According to MACE-MPA-0 (machine-learned potential), Ti4Zn (I4/mmm, no. 139) (+1.2% biaxial strain in the (100) plane) has an atomic volume of 16.9 Å3/atom. At the LDA level, Hf2Ta2C3N (Pmmm) shows an atomic volume of 11.2 Å3/atom. According to GGA-PBEsol, BeCd4Se2Te3 (Cm, no. 8) has an atomic volume of 28.9 Å3/atom. According to r²SCAN, ordered Mg0.2Cd0.4Zn0.4Se (R3m, no. 160) has an atomic volume of 25.8 Å3/atom. At the HISS level, CsI3 (R-3m, no. 166) shows an atomic volume of 48.6 Å3/atom. Experiment gives CsI3 (Pnma) a volume of 47.45 Å³/atom (diffraction). According to revTPSS, ordered Mg0.75Hg0.25O (Cmmm, no. 65) has an atomic volume of 10.9 Å3/atom. According to PET-OMAD-S (machine-learned potential), ordered KTa0.5Nb0.5O3 (R3, no. 146) has an atomic volume of 15.1 Å3/atom. According to GGA-PBEsol, NbAl (C2/m, no. 12) has an atomic volume of 16.4 Å3/atom. According to GGA-PBEsol, Hg3S2Se (P31m, no. 157) has an atomic volume of 26.5 Å3/atom. At the GGA-PBEsol level, YCO3F (P-62m, no. 189) shows an atomic volume of 10.7 Å3/atom. According to r²SCAN, Rb3AuCl2 (I4/mmm, no. 139) has an atomic volume of 38.1 Å3/atom. According to PET-OMAD-S (machine-learned potential), Ag4Al (Immm, no. 71) (at 15 GPa) has an atomic volume of 14.7 Å3/atom. According to r²SCAN, CuAlTe2 (R3m, no. 160) (+1.5% uniaxial strain along [1-100]) has an atomic volume of 27.7 Å3/atom. According to r²SCAN, ordered LiMg0.5Hg0.5F3 (R3, no. 146) (+3% uniaxial strain along [0001]) has an atomic volume of 11.3 Å3/atom. According to PBE0+SOC, ordered Cd0.4Hg0.6S (R3m, no. 160) has an atomic volume of 25.5 Å3/atom. At the LDA level, MgRh3B (Pm-3m, no. 221) shows an atomic volume of 13.1 Å3/atom. At the HSE12 level, MgAgSe2O6 (C2/m) (+1.2% uniaxial strain along [100]) shows an atomic volume of 14.9 Å3/atom. According to PET-MAD-S 1.6 (machine-learned potential), Rh2ZnGa (P4/mmm, no. 123) has an atomic volume of 13.4 Å3/atom. At the HSEsol+SOC level, In2S (P-3m1) shows an atomic volume of 24.3 Å3/atom. According to r²SCAN, ordered Mg0.25Cd0.25Hg0.5Se0.25Te0.75 (Cm, no. 8) has an atomic volume of 33.4 Å3/atom. At the HSE level, LuIr (P6_3/mmc, no. 194) shows an atomic volume of 21.5 Å3/atom. In experiments on LuIr (Pm-3m), the volume is 18.50 Å³/atom (diffraction). At the HSE level, Ca2NiPt3 (R-3m, no. 166) shows an atomic volume of 17.8 Å3/atom. At the r2SCAN+SOC level, SrLa (P-3m1, no. 164) shows an atomic volume of 46.1 Å3/atom. At the r2SCAN+rVV10+SOC level, GeC (Iba2) shows an atomic volume of 11.5 Å3/atom. At the HSE level, LaCuAl3 (Fmm2) shows an atomic volume of 19.7 Å3/atom. At the AM05 level, Ta2BP (P6_3/mmc, no. 194) shows an atomic volume of 13.7 Å3/atom. At the r2SCAN+D4 level, CaO (P6_3/mmc, no. 194) shows an atomic volume of 13.6 Å3/atom. Experimentally, CaO (Fm-3m) has a volume of 13.95 Å³/atom (298 K, diffraction). According to GGA-PBEsol, SnPbSi2O8 (Cmmm) has an atomic volume of 10.3 Å3/atom. At the r²SCAN level, ordered PbSe1.5S0.5 (Fmm2, no. 42) shows an atomic volume of 26.4 Å3/atom. According to GGA-PBEsol, In6NP2As3 (P3m1, no. 156) (-1% biaxial strain in the (0001) plane) has an atomic volume of 24.7 Å3/atom. At the HSE level, WPt4 (I4/m, no. 87) shows an atomic volume of 15.1 Å3/atom. At the WC level, ordered In0.5Ga0.5N (P3m1, no. 156) shows an atomic volume of 13.5 Å3/atom.